At the PET-OMAD-S (machine-learned potential) level, Au2Pd2SnSb (R3m) (remark: without LO-TO splitting) shows a top zone-centre optical mode of 171 cm⁻¹. At the PBEsol level, CaIrO3-type MgGeO3 (under biaxial strain of +1% in the (100) plane) (remark: without LO-TO splitting) shows a top zone-centre optical mode of 702 cm⁻¹. Experimentally, unstrained MgGeO3 (R-3) has a highest zone-centre phonon of 719 cm⁻¹ (powder, 293 K, Raman spectroscopy). According to optB88-vdW, Ti2CuGe (P4/mmm, tetragonal) (remark: without LO-TO splitting) has a top zone-centre optical mode of 299 cm⁻¹. According to r²SCAN, SiSn (P63mc, hexagonal) ((0001)-plane biaxial strain: -1.5%, cell clamped out of plane) (remark: without LO-TO splitting) has a top zone-centre optical mode of 362 cm⁻¹. According to PET-OMAD-S (machine-learned potential), YGaH6 (R-3m) (-1% biaxial strain in the (0001) plane) (remark: without LO-TO splitting) has a top zone-centre optical mode of 1559 cm⁻¹. According to r²SCAN+rVV10, Pb2MnO2Cl2 (I4/mmm, tetragonal) (remark: without LO-TO splitting) has a top zone-centre optical mode of 481 cm⁻¹. According to PBEsol, Ba2P (Fm-3m, cubic) (remark: without LO-TO splitting) has a top zone-centre optical mode of 188 cm⁻¹. At the rVV10 level, tetragonal SnO (remark: without LO-TO splitting) shows a top zone-centre optical mode of 429 cm⁻¹. According to SevenNet-l3i5 (machine-learned potential), MgScCu4 (F-43m, cubic) (-1% [111] uniaxial strain) (remark: without LO-TO splitting) has a top zone-centre optical mode of 308 cm⁻¹. According to LDA, MgY3N (Pm-3m, cubic) (remark: without LO-TO splitting) has a top zone-centre optical mode of 365 cm⁻¹. According to PBEsol, Hf2CN4 (P-3m1) (remark: without LO-TO splitting) has a top zone-centre optical mode of 2122 cm⁻¹. At the HISS level, Pd5Ag (P4/mmm, tetragonal) (remark: without LO-TO splitting) shows a top zone-centre optical mode of 201 cm⁻¹. According to PET-OMAD-S (machine-learned potential), BaRhSi2 (R-3m, rhombohedral) (remark: without LO-TO splitting) has a top zone-centre optical mode of 317 cm⁻¹. At the HSE06 level, SnZn3Se4 (R3m) (remark: without LO-TO splitting) shows a top zone-centre optical mode of 220 cm⁻¹. At the PBEsol level, ZrIrPtAu (Pmmm) (remark: without LO-TO splitting) shows a top zone-centre optical mode of 190 cm⁻¹. At the PET-OMat-S+D3(BJ) (machine-learned potential) level, Bi2S2Se (R-3m, rhombohedral) (+1.6% [1-100] uniaxial strain) (remark: without LO-TO splitting) shows a top zone-centre optical mode of 253 cm⁻¹. At the SevenNet-l3i5 (machine-learned potential) level, KIrS2 (P-3m1) (remark: without LO-TO splitting) shows a top zone-centre optical mode of 332 cm⁻¹. At the PBEsol level, RbKMgH4 (I4mm) (at 15 GPa) (remark: without LO-TO splitting) shows a top zone-centre optical mode of 1707 cm⁻¹. At the r²SCAN level, α-Ti (P63/mmc) (remark: without LO-TO splitting) shows a top zone-centre optical mode of 170 cm⁻¹. According to PBEsol, In3AlP4 (I-42m, tetragonal) (keeping the In3AlAs4 lattice) (remark: without LO-TO splitting) has a top zone-centre optical mode of 350 cm⁻¹. At the PBEsol level, GaAl3P3Sb (Cm) (at 1 GPa) (remark: without LO-TO splitting) shows a top zone-centre optical mode of 428 cm⁻¹. At the rVV10 level, SnZr2Se3Te3 (Cm, monoclinic) (remark: without LO-TO splitting) shows a top zone-centre optical mode of 214 cm⁻¹. According to PBEsol, Cu2InBS4 (I-4, tetragonal) (remark: without LO-TO splitting) has a top zone-centre optical mode of 596 cm⁻¹. At the MACE-MPA-0 (machine-learned potential) level, CoAl (P6/mmm, hexagonal) (remark: without LO-TO splitting) shows a top zone-centre optical mode of 403 cm⁻¹. According to PET-OMAD-S (machine-learned potential), TaTi3C2N2 (I4/mmm) (remark: without LO-TO splitting) has a top zone-centre optical mode of 701 cm⁻¹. At the HSE06 level, Pt5Au (P4/mmm, tetragonal) (under an applied pressure of 15 GPa) (remark: without LO-TO splitting) shows a top zone-centre optical mode of 217 cm⁻¹. At the r²SCAN+D3(BJ) level, GaTe (R-3m) (-1.5% uniaxial strain along [11-20]) (remark: without LO-TO splitting) shows a top zone-centre optical mode of 292 cm⁻¹. In experiments on unstrained GaTe (monoclinic layered, C2/m), the highest zone-centre phonon is 283 cm⁻¹ (single crystal, 300 K, micro-Raman). According to SevenNet-l3i5 (machine-learned potential), K2CdPbO4 (P2/m, monoclinic) (remark: without LO-TO splitting) has a top zone-centre optical mode of 441 cm⁻¹. At the MACE-MPA-0 (machine-learned potential) level, In2Ga2PSb3 (R3m) (remark: without LO-TO splitting) shows a top zone-centre optical mode of 305 cm⁻¹. At the PBEsol level, Bi4O7 (P-1) (+3% biaxial strain in the (100) plane) (remark: without LO-TO splitting) shows a top zone-centre optical mode of 597 cm⁻¹. According to r²SCAN, Ga5AlN4As2 (P3m1) (remark: without LO-TO splitting) has a top zone-centre optical mode of 851 cm⁻¹. At the rVV10 level, HOF (P212121) (at 1 GPa) (remark: without LO-TO splitting) shows a top zone-centre optical mode of 3238 cm⁻¹.